DFT results

ZrNbN2 (space group Fd-3m, cubic) by DFT-r2SCAN -> V/N 11 A^3/atom
KScO2 (space group R-3m, rhombohedral), (0001)-plane biaxial strain: +0.8% by DFT-PBE -> strain perpendicular to the (0001) plane -0.307 %
RbYAl8 (space group C2/m, monoclinic) by PET-OMAD-S (machine-learned potential) -> K_0 56 GPa
Ru3Ni5Ge2Si2 (space group P3m1, trigonal), (0001)-plane biaxial strain: +0.8% by DFT-PBEsol -> DOS near E_F (about ±0.4 eV) 0.633 states/eV per atom, elastic strain energy 1.978 meV per atom, ⟨σ_∥⟩ (tension positive) 3.348 GPa
PtCo5Si3 (space group Amm2, orthorhombic) by DFT-r2SCAN -> DOS near E_F (about ±0.2 eV) 0.504 states/eV per atom, spin polarisation near the Fermi level -65.58 %, maximum local spin moment 1.405 μ_B
Ni3Sn4 (space group C2/m, monoclinic), (100)-plane biaxial strain: -1% by PET-OMat-S (machine-learned potential) -> V/N 18 A^3/atom; vs measured: unstrained Ni3Sn4 (C2/m): volume = 17.86 Å³/atom (diffraction)
NaBiSeTe (space group P3m1, trigonal) by DFT-PBEsol -> calculated bandgap 0.8 eV
monoclinic NaOH (space group P21/m, monoclinic), +2% equibiaxial strain in (001), other strain components zero by DFT-PBEsol (remark: doubtful) -> directionally averaged hole effective mass (harmonic mean) 1.310 m₀
YScAl2O6 (space group P-3m1, trigonal), at the lattice parameters of YLuAl2O6 by DFT-PBEsol -> calculated E_g (direct) 3.900 eV
GaAlSe3 (space group Pmn21, orthorhombic) by PBE+D3(BJ) -> directionally averaged hole effective mass (harmonic mean) 0.915 m₀
alpha-BeCl2 (space group Ibam, orthorhombic), +3.6% equibiaxial strain in (001), other strain components zero by PBEsol+D3 -> electron effective mass m* 0.37 m₀
TaTiWMo (space group Pmmn, orthorhombic), uniaxially strained by +3% along [100] by DFT-r2SCAN -> cell length a 3.310 Å, unit-cell parameter b 4.555 Å, lattice constant c 8.779 Å, ρ_calc 12.76 g/cc, average nearest-neighbor distance 2.716 Å, minimum first-shell coordination distance d_min of Ta 2.746 Å
GdHgTl (space group P63/mmc, hexagonal) by DFT-r2SCAN (remark: doubtful) -> DOS near E_F (about ±0.2 eV) 0.472 states/eV per atom, spin polarisation near the Fermi level 4.28 %
α-Ga2O3 (space group R-3c, rhombohedral), uniaxially strained by -0.75% along [1-100] by GFN1-xTB (tight binding) -> elastic strain energy 0.244 meV per atom, uniaxial stress σ (positive in tension) -1.046 GPa
Fe7Co4Ni3 (space group P4/mmm, tetragonal), uniaxially strained by +2% along [001] by DFT-PBE -> DOS near E_F (about ±0.4 eV) 0.945 states/eV per atom, spin polarisation near the Fermi level -60.48 %, maximum local spin moment 2.782 μ_B, elastic strain energy 0.581 meV per atom, uniaxial stress σ (positive in tension) 0.707 GPa
ZrTaC (space group P3m1, trigonal) by SevenNet-l3i5 (machine-learned potential) -> V/N 16 A^3/atom
hexagonal WO3 (space group P6/mmm, hexagonal), under 1.5 GPa by DFT-PBEsol -> V/N 15 A^3/atom; vs measured: WO3 (P6/mmm) at ambient pressure: volume = 14.99 Å³/atom (diffraction)
ordered Hf0.25Ti0.75N (space group R-3m, rhombohedral), uniaxially strained by -1% along [0001] by GFN1-xTB (tight binding) -> V/N 9 A^3/atom
BaSrZr2O6 (space group Amm2, orthorhombic) by SevenNet-l3i5+D3(BJ) (machine-learned potential) (remark: without LO-TO splitting) -> ω_max(Γ) 746 cm⁻¹
ordered Ge0.5Si0.5O2 (space group C2, monoclinic) by DFT-PBE -> cell length a 9.009 Å, unit-cell parameter b 5.107 Å, lattice constant c 8.498 Å, ρ_calc 2.798 g/cc, average nearest-neighbor distance 1.683 Å, cell angle beta (conventional cell) 90.97 degrees
Ag2AuSn (space group Pmm2, orthorhombic) by RPBE -> heat of formation 0.0 eV per atom
Ba2Rh2N3F3 (space group Fmm2) by DFT (LDA) -> DOS near E_F (about ±0.2 eV) 0.422 states/eV per atom
InGa5N6 (space group Cm, monoclinic), (001)-plane biaxial strain: -1% by GFN1-xTB (tight binding) -> V/N 13 A^3/atom
Sr2AlTaO6 (space group P4/mmm, tetragonal), +1.5% equibiaxial strain in (001), other strain components zero by DFT-PBE (remark: doubtful) -> directionally averaged hole effective mass (harmonic mean) 1.441 m₀